Computed values

| Crystal | Symmetry | Case | Method | Remark | Result | lab value |
|---|---|---|---|---|---|---|
| B2NSb | P3m1 | - | PET-OMat-S (machine-learned potential) | - | V/N 12.0 Å³ per atom | - |
| YAl3 (yttrium trialuminide) | Fm-3m | - | PW91 | doubtful | mean magnitude of the group velocity on the Fermi surface 7.381 10⁵ m/s | - |
| GdPt2 | Fd-3m | - | PBEsol | - | V/N 18.4 Å³ per atom | volume = 18.54 Å³/atom (diffraction) |
| PbF2 (lead fluoride) | P212121 | at the lattice parameters of SnF2 | r2SCAN | doubtful | direction-averaged hole mass mh (harmonic mean) 2.528 m_e | - |
| La2BiInO6 | P-6m2 | - | MACE-MPA-0 (machine-learned potential) | - | elastic stiffness coefficient c44 46.66 GPa; Poisson's ratio from the Hill-averaged bulk and shear moduli 0.339; speed of sound (longitudinal, polycrystalline) 4.928 km/s; transverse elastic wave velocity in the polycrystal 2.432 km/s; θD from the mean sound velocity 315.6 K | - |
| AlB3As4 | C2/m | - | LDA | - | density of electronic states g(E) within roughly 0.4 eV on either side of the Fermi level 0.073 states/eV per atom | - |
| ordered PbTi0.5Hf0.5O3 | P4/mmm | - | MACE-MPA-0 (machine-learned potential) | - | lowest zone-center optical phonon frequency (negative if imaginary) -200.6 cm-1 | - |
| ZnAl6SnN8 | Pm | - | r²SCAN+D3(BJ) | - | effective mass of electrons 0.28 m_e | - |
| cubic barium titanate | Pm-3m | biaxially strained by -4.5% in the (110) plane | GW (G0W0 from PBE) | - | calculated smallest valence-to-conduction band gap at the same k-point 2.835 eV | unstrained BaTiO3 (Pm-3m): band gap = 3.41 eV (thermal gap from high-temperature equilibrium conductivity (above 600 C), conductivity minimum vs PO2) |
| Bi2InGaO6 | P-6m2 | - | MACE-MPA-0 (machine-learned potential) | without LO-TO splitting | ω_max(Γ) 594 cm-1 | - |
| tausonite (strontium titanate) | - | +1.5% [111] uniaxial strain | MACE-MPA-0 (machine-learned potential) | - | E(ε) − E(0) 2.302 meV atom⁻¹; σ (uniaxial, tension positive) 3.983 GPa | - |
| In3Ag5O4 | C2/m | at 3 GPa | r2SCAN | - | density of electronic states g(E) within roughly 0.4 eV on either side of the Fermi level 0.265 states/eV per atom | - |
| Tl2SrPbI6 | C2/m | -4.5% biaxial (001) strain at constant perpendicular cell length | r2SCAN | - | effective mass of electrons 0.35 m_e | - |
| Ca2ZrTiO6 | Pmm2 | - | r2SCAN | doubtful: it includes the strain energy of another functional's geometry | formation enthalpy -3.44 eV/atom | - |
| In6Sn | C2/m | biaxially strained by -0.75% in the (001) plane | SCAN | doubtful: the k-mesh, or the interpolation on it, may be too coarse | density of electronic states g(E) within roughly 0.2 eV on either side of the Fermi level 0.420 states/eV per atom | - |
| CdSnO3 (cadmium metastannate) | Cm | - | SevenNet-l3i5 (machine-learned potential) | - | formation enthalpy -1.31 eV/atom | - |